DFT results

NaCuS in P4/nmm (+2% biaxial strain in the (001) plane) was studied in DFT-r2SCAN, where its mean atomic volume equals 17.1 Å^3/atom.
ordered Hf0.25Ti0.75N in P4/mmm was studied in SevenNet-0 (machine-learned potential), where its mean atomic volume equals 10.2 Å^3/atom.
In3Na5O4 in C2/m was studied in vdW-DF-cx, where its mean atomic volume equals 17.7 Å^3/atom.
Within non-SCC DFTB (tight binding), 27R-SiC in R3m is found to have a mean atomic volume of 10.5 Å^3/atom. When SiC (R3m) is measured, the volume is 10.34 Å³/atom (27-layer polytype, diffraction).
Within PBE+D3(BJ), TiPtSe4 in P2/m is found to have a mean atomic volume of 20.7 Å^3/atom.
Within r²SCAN+rVV10, W2S3Se in P3m1 is found to have a mean atomic volume of 18.7 Å^3/atom.
Within SCAN, B1 HfC is found to have a mean atomic volume of 12.4 Å^3/atom.
Bi3Sb in R3m (ε_biax = +1% in the (0001) plane) was studied in PET-OMAD-S (machine-learned potential), where its mean atomic volume equals 33.5 Å^3/atom.